Q: What does LDA give for TiMoN2(11-20) (P-6m2, #187) (film thickness 4.3 Å)?
A: The work function is 3.86 eV.

Task: estimate the r2SCAN result for GeHf4SnN8 (Pm, #6).
Answer: hole mass (harmonic mean over directions) 1.367 m_e

Task: estimate the PBE result for Zn2SeTe(11-20) (P3m1, #156) (film thickness 10.3 Å) (remark: doubtful: it includes the strain energy of another functional's geometry).
Answer: surface energy 0.18 J/m²

Q: What does PET-MAD-S 1.6 (machine-learned potential) give for SnPb3C2Ge2 (R3m, #160) (remark: doubtful: the cell and its end members may not have kept one structure)?
A: The energy of mixing from Pb2CGe and Sn2CGe in the R3m structure is 40.14 meV/atom.

Task: estimate the PBE result for TaNbP2(100) (Imm2, #44) (film thickness 9.9 Å) (remark: doubtful: it includes the strain energy of another functional's geometry).
Answer: surface energy 2.70 J/m²

Task: estimate the PBE result for the (001) facet of tin(II) fluoride (SnF2) (P41212, #92) (film thickness 6.3 Å).
Answer: electron affinity 2.68 eV

Task: estimate the PBE result for the (11-20) surface of LaYO3 (P3m1) (7.6 Å film).
Answer: ionization potential 4.17 eV

Q: What does PBEsol give for a selenium-on-nitrogen substitution (next to 2 Hf and 4 Ti) in HfTiN2 (P4/mmm, #123) (site fraction 1/16)?
A: The density of states within about 0.4 eV of the Fermi level is 0.379 states/eV per atom.

Q: What does PBE give for an aluminum-on-tin substitution in SnSi3Ge4 (P3m1, #156) (site fraction 1/4) (remark: doubtful: it includes the strain energy of another functional's geometry)?
A: The substitution energy is -0.42 eV.

Q: What does PBE+D3(BJ) give for antifluorite Mg2Sn (Fm-3m)?
A: The volume is 25.5 Å³ per atom.
When Mg2Sn (Fm-3m) is measured, the volume is 25.80 Å³/atom (diffraction).

Q: What does r2SCAN give for the (010) facet of froodite (Bi2Pd) (film thickness 4.3 Å) (remark: doubtful: it includes the strain energy of another functional's geometry)?
A: The surface energy is 0.62 J/m².

Q: What does HSE06 give for a 2D slab of ZrSnS2Se2 (Pm, #6) (3L) (remark: doubtful)?
A: The electron affinity is 6.42 eV.

Task: estimate the PBEsol result for a neutral antimony-on-sulfur antisite (next to 3 Mo and 1 Sb) in Mo6SbS8 (R-3, #148) (30-atom simulation cell).
Answer: mean outward shift of the defect site's first shell of neighbours 0.124 Å and largest shift of a host atom 0.311 Å

Q: What does HSE06@PBE give for 2H-tungsten telluride (remark: doubtful: the step to a band edge, which was taken from another method's bands, may not hold here)?
A: The calculated band gap is 1.20 eV.
When WTe2 (1T', 6-layer polytype) is measured, the band gap is 0.06 eV (quantum spin Hall monolayer on bilayer graphene/6H-SiC, scanning tunneling spectroscopy).

Task: estimate the PBE result for a sheet of WS2 (P63/mmc) (1 layer).
Answer: ionization potential 5.69 eV
Measurements on WS2 (R3m) find an ionisation energy of 5.74 eV (film, 1 layer).

Task: estimate the PET-MAD-S 1.6 (machine-learned potential) result for rocksalt tin monotelluride.
Answer: longitudinal speed of sound in a polycrystal 3.210 km/s, transverse speed of sound in a polycrystal 1.788 km/s and elastic Debye temperature 185.7 K
Experimentally, it has a longitudinal speed of sound of 3005 m/s, a transverse speed of sound of 1838 m/s and a Debye temperature of 175 K (cubic NaCl, calorimetric, 3-D Debye fit to heat capacity, 50 K to room temperature).

Task: estimate the PBEsol result for the (11-20) surface of Ga3Al2As4Sb (R3m) (6.1 Å film).
Answer: surface energy 0.69 J/m²

Q: What does PBE give for HfMoSi(010) (Pnma, #62) (film thickness 3.5 Å) (remark: doubtful: it includes the strain energy of another functional's geometry)?
A: The surface energy is 2.48 J/m².

Q: What does PBE give for the neutral ruthenium vacancy in HfTiRuN3 (P3m1, #156) (24-atom host supercell, chemical potentials taken from the elemental phases) (remark: doubtful: it includes the strain energy of another functional's geometry)?
A: The formation energy is -2.41 eV.

Q: What does LDA give for a neutral selenium-on-tungsten antisite in tungsten(IV) selenide (WSe2) (P63/mmc, #194) ((0001)-oriented, in-plane biaxial strain of -1.2%, supercell size 24 atoms) (remark: doubtful)?
A: The net spin moment of the cell is 0.003 μB.

Q: What does LDA give for TiVC2(110) (P4/mmm, #123) (film thickness 8.4 Å)?
A: The work function is 4.30 eV.

Task: estimate the MS2 result for SnGe3O8 (P2, #3) (remark: doubtful: it includes the strain energy of another functional's geometry).
Answer: formation energy -1.81 eV per atom

Task: estimate the RPBE result for a sheet of GaTe.
Answer: electron affinity 3.48 eV

Task: estimate the PBE result for N substituting for O (2-fold site) in Al2H3P3O9 (P63/m) (1 in 18).
Answer: calculated widest gap near the Fermi level 4.303 eV and calculated gap between filled and empty levels 0.943 eV